Formula  Symmetry  Case  Theory  Remark  Result  expt.
Sc2AsSb  P63/mmc  Te substituting for Sb, 1 in 8  DFT-PBEsol  -  substitution energy -0.98 eV  -
tetragonal Au2Zn2In intermetallic  P4/mbm  (100) face, 11.7 Å thick film  r2SCAN+SOC  -  calculated bandgap energy 0.00 eV  -
tetragonal strontium gallium niobium oxide Sr2GaNbO6(100) surface  I4/m  5.5 Å thick film  DFT-HSE06  -  calculated bandgap energy 4.71 eV  bulk Sr2GaNbO6 (I4/m): band gap = 3.8 eV (powder, diffuse reflectance)
monoclinic Mg5In intermetallic  C2/m  -  optB88-vdW  doubtful  density of states within about 0.4 eV of the Fermi energy 0.360 states/eV per atom  -
Au3Cu2Zn3  P-62m  (10-10) surface, 6.0 Å film  DFT-PBEsol  -  work function 4.64 eV  -
BaPtGa2  R-3m  -  DFT-HSE06  doubtful: it includes the strain energy of another functional's geometry  enthalpy of formation -0.75 eV/atom  -
trigonal Yb2GdIn3 intermetallic  P-3m1  -  PET-OMat-S (machine-learned potential)  doubtful: the cell and its end members may not have kept one structure  mixing energy relative to YbIn and GdIn in the Pm-3m structure 1.075 meV/atom  -
orthorhombic indium gallium antimonide InGaSb2(110) surface  Pmc2_1  15.4 Å thick film  DFT (LDA)  doubtful: it includes the strain energy of another functional's geometry  surface energy σ 0.51 J/m2  -
tetragonal NaI3O8  P-4  O-site P (P_O) (site 4 of 4), x_P = 3.12%  DFT-PBEsol  -  total magnetization of the cell 1 Bohr magnetons; maximum atom-resolved spin moment 0.509 Bohr magnetons  -
orthorhombic titanium selenide TiSe(110) surface  Pnma  9.0 Å thick film  DFT-PBEsol  -  density of states within about 0.2 eV of the Fermi energy 1.065 states/eV per atom  -
Mg4Zn3  R-3  neutral Zn vacancy, 28-atom cell  DFT-r2SCAN  -  density of states within about 0.4 eV of the Fermi energy 0.291 states/eV per atom  -
thortveitite-type Sc2Ge2O7  -  Ge-site Mn (Mn_Ge), sublattice concentration 1/6  DFT (LDA)  doubtful  calculated largest spacing between adjacent energy levels near the Fermi level 0.691 eV  -
delafossite PdCoO2  R-3m  Pd-site Rh (Rh_Pd), sublattice concentration 1/7  DFT-r2SCAN  -  substitution energy 0.20 eV  -
CoPtNi2SiGe  Imm2  -  DFT-r2SCAN  -  calculated density 10.58 g/cm³; average distance from each atom to its closest neighbor 2.304 Å; unit cell dimension a 4.947 Å; cell parameter along the b axis 4.961 Å; lattice parameter c 12.07 Å; mean Ge–neighbor distance (9 nearest neighbors) 2.442 Å  -
MnCo6P4  P-6m2  -  DFT-HSE06  doubtful: it includes the strain energy of another functional's geometry  enthalpy of formation -0.43 eV/atom  -
monoclinic SrMg11Pt intermetallic  C2/m  Sr-site Ba (Ba_Sr), sublattice concentration 1/4  DFT-r2SCAN  -  density of states within about 0.4 eV of the Fermi energy 0.469 states/eV per atom  -